At the HSE level, Pb4Cd2Se3S3 [Pmmm, #47] (SL with (m, n) = (1, 1)) shows a V/N of 25.9 A^3/atom.
At the GGA-PBEsol level, Cs2AuCuSe2 [C2/m, #12] shows a formation energy per atom of -0.72 eV/atom.
At the r²SCAN level, VB [Pnma, #62] shows a calculated density of 5.686 g/cm³, a mean nearest-neighbour (NN) spacing of 2.008 Å, a lattice parameter a of 5.653 Å, a cell parameter along the b axis of 2.968 Å, a unit cell dimension c of 4.299 Å and a mean nearest-neighbour (NN) distance of vanadium for a coordination number of 7 of 2.248 Å. Experimentally, VB (orthorhombic, Cmcm) has a density of 5.6 g/cm³ (theoretical density).
At the BEEF-vdW level, Ru2Al3 [I4/mmm, #139] shows a density of states N(E) averaged over approximately EF ± 0.4 eV of 0.339 states/eV per atom.
According to GGA-PBEsol, MnCoSi [Pnma] has a V/N of 11.4 A^3/atom. Experiment gives it a volume of 12.27 Å³/atom (diffraction).
At the PET-OMat-S (machine-learned potential) level, Nb2RuCo3 [R-3m, #166] shows a compression modulus of 224 GPa.
At the AM05 level, LaCo [P63/mmc, #194] (remark: doubtful: it includes the strain energy of another functional's geometry) shows a formation energy per atom of 0.02 eV/atom.
At the optPBE-vdW level, MnFeCo2Si2 [P21/c, #14] (SL with (m, n) = (2, 2)) (remark: doubtful: it includes the strain energy of another functional's geometry) shows a formation energy per atom of -0.34 eV/atom.
At the WC level, LaPdGe2Si [I4mm, #107] (remark: doubtful: it includes the strain energy of another functional's geometry) shows a formation energy per atom of -0.75 eV/atom.
At the HSE level, Pt3PdCoNiSi6 [Pm, #6] shows a density of states N(E) averaged over approximately EF ± 0.4 eV of 0.113 states/eV per atom.
At the HSE06+BSE level, GeHfO3 [R3m, #160] shows a RI at 589 nm (incl. excitons) of 2.313.
At the HSE level, SnGeSe4 [P2221, #17] (SL with (m, n) = (4, 4)) shows an absorption edge at α = 10 μm⁻¹ of 2.806 eV, a reflectance (589 nm) of 23.13 %, a refractive index at 589 nm of 2.853, an extinction coefficient at 589 nm of 0.000, a refractive index at 193 nm of 1.793 and an extinction coefficient at 193 nm of 1.840.
At the PET-OMat-S (machine-learned potential) level, Mg2YSiGe [Cmmm, #65] (SL with (m, n) = (1, 1)) shows a V/N of 20.8 A^3/atom.
At the r²SCAN level, Nb2Ta2AlGa [P-6m2, #187] (SL with (m, n) = (1, 1)) shows a calculated density of 10.52 g/cm³, a mean nearest-neighbour (NN) spacing of 2.694 Å, a lattice parameter a of 4.643 Å, a unit cell dimension c of 5.447 Å, a mean nearest-neighbour (NN) distance of aluminum for a coordination number of 11 of 2.866 Å and a mean nearest-neighbour (NN) distance of gallium for a coordination number of 11 of 2.867 Å.
According to GGA-PBEsol, cubic perovskite LaAlO3 has an absorption edge at α = 10 μm⁻¹ of 4.670 eV, a reflectance (589 nm) of 15.23 %, a refractive index at 589 nm of 2.280, an extinction coefficient at 589 nm of 0.000, a refractive index at 193 nm of 2.499 and an extinction coefficient at 193 nm of 0.599. In experiments on LaAlO3 (phase not stated), the refractive index is 4.98 (at 299792 nm, at 1 THz).
According to vdW-DF-cx, ScInO3 [R3c, #161] has a V/N of 12.4 A^3/atom.
According to HSE12s, Mg4Ru2CuAg [P4/mmm] (1 + 1 superlattice) has a theoretical VBM–CBM gap of 0.00 eV.
At the optPBE-vdW level, Sn2ZnCdTe4 [P3m1] (2 + 2 superlattice) shows a V/N of 37.1 A^3/atom.
According to r2SCAN+D3(BJ), TiPt2S6 [R-3, #148] has a V/N of 19.2 A^3/atom.
According to r²SCAN, ScFeSiSe [C2/m] (2 + 2 superlattice) has a mean nearest-neighbour (NN) distance of scandium for a coordination number of 6 of 2.741 Å and a mean nearest-neighbour (NN) distance of iron for a coordination number of 6 of 2.576 Å.
According to GGA-PBEsol, AgCu3Au3In [P3m1, #156] (SL with (m, n) = (2, 2)) has a formation energy per atom of -0.02 eV/atom.
According to DFT-LDA, LiHg2InSe2S2 [C2, #5] (SL with (m, n) = (1, 1)) (remark: doubtful: it includes the strain energy of another functional's geometry) has a formation energy per atom of -0.56 eV/atom.
At the EAM (force field) level, TiPtCuAu [I-4m2, #119] (remark: doubtful: it relaxed to a cell whose proportions differ from the given one's by over 8%) shows a compression modulus of 164 GPa.
According to GGA-PBEsol, RhSnS [P21/c, #14] has a V/N of 18.3 A^3/atom.